First-principles data

PBE gives HfSn2 (P6222) (+1.2% biaxial strain in the (0001) plane) (remark: doubtful) an energy relative to the unstrained cell of 4.126 meV/atom.
PBE predicts that Zn4SSe2Te (Pmm2) (+1% uniaxial strain along [100]) has a hole mass (harmonic mean over directions) of 0.253 m_e.
r2SCAN predicts that ordered Sn0.25Ge0.25Si0.5O2 (C2) (-2% equibiaxial strain in (010)) has a lattice constant a of 6.972 Å, a lattice constant b of 7.154 Å, a lattice constant c of 7.040 Å, a density of 3.551 g/cm³, a mean distance to the nearest neighbour of 1.660 Å and a shortest distance from Si to its first shell of neighbours of 1.622 Å.
HSE06@PBE predicts that ordered GeSe0.5Te0.5 (R-3m) has a computed band gap of 0.4 eV.
r2SCAN+rVV10 gives ordered Ga0.5Al0.5BN2 (P3m1) a density of states within about 0.4 eV of the Fermi level of 0.261 states/eV per atom.
WC predicts that In3GaNSb3 (Pmm2) (remark: doubtful: it includes the strain energy of another functional's geometry) has a formation energy of 0.1 eV/atom.
PBEsol predicts that ZrV4N5 (Immm) (-1.2% [100] uniaxial strain) has a volume of 9 Å³/atom.
PBE gives Pb2SSe (P4/mmm) (at 3 GPa) a volume of 27 Å³/atom.
PBE predicts that MnO2 (P42nm) (-1% equibiaxial strain in (001)) has an electron effective mass of 1.30 m_e.
PBEsol predicts that Al3NPAs (P3m1) has a volume of 18 Å³/atom.
LDA gives ordered Y3Sc0.5In0.5N4 (C2/m) a hole mass (harmonic mean over directions) of 0.510 m_e.
PBEsol predicts that GaAl2N3 (P3m1) has an electron effective mass of 0.28 m_e.
LAK predicts that phase III KNO3 (remark: doubtful: it relaxed to a cell whose proportions differ from the given one's by over 8%) has a computed smallest direct gap of 3.579 eV.
RPBE gives LaSn2Ge2 (P-3m1) a density of states within about 0.2 eV of the Fermi level of 0.567 states/eV per atom.
revPBE predicts that PdNi3 (P4/mmm) (-2.4% [110] uniaxial strain) has a magnetic moment of 0.6 μB/atom. As measured, unstrained Ni0.75Pd0.25 (alloy, Fm-3m) has a saturation moment per atom of 0.59 μB.
LDA predicts that Li6NiCl8 (Fm-3m) has a formation energy of -1.8 eV/atom.
PBE gives Re2FeCu (Pmm2) (-3.6% uniaxial strain along [001]) a longest distance from Cu to its first shell of neighbours of 2.730 Å and a mean transverse strain of 1.242 %.
HSE06@PBE gives Ga7AlSb8 (Pmm2) (-2.4% biaxial strain in the (001) plane, other dimensions held) a computed band gap of 1.1 eV.
rVV10 gives InB2N3 (R32) a density of states within about 0.4 eV of the Fermi level of 0.293 states/eV per atom.
MACE-MPA-0 (machine-learned potential) gives AlCu (R-3m) a volume of 14 Å³/atom. Experimentally, AlCu (C2/m) has a volume of 14.03 Å³/atom (diffraction).
PBEsol predicts that Li4AuCuSb2 (R3m) (+3% biaxial strain in (0001), no Poisson relaxation) has a mean distance to the nearest neighbour of 2.736 Å, a shortest distance from Li to its first shell of neighbours of 2.712 Å and a longest distance from Li to its first shell of neighbours of 3.308 Å.
PBEsol predicts that a sheet of CrTaSe4 has a density of states within about 0.2 eV of the Fermi level of 0.388 states/eV per atom, a spin polarisation near the Fermi level of 13.19 % and a largest spin moment on one atom of 2.462 μB.
PBE predicts that a sheet of ZrSnS2Se2 (in-plane strain: +1.2%, biaxial) has a work function of 6.0 eV.
PBEsol+D3(BJ) predicts that ordered AlP0.5Sb0.5 (P-4m2) has a computed smallest direct gap of 0.535 eV.